RbDyS2 (R-3m): calculated and measured properties

Volume
- experiment: 27.22 Å³/atom (293 K, diffraction)
- calculated, r2SCAN+rVV10: 26.84 Å³/atom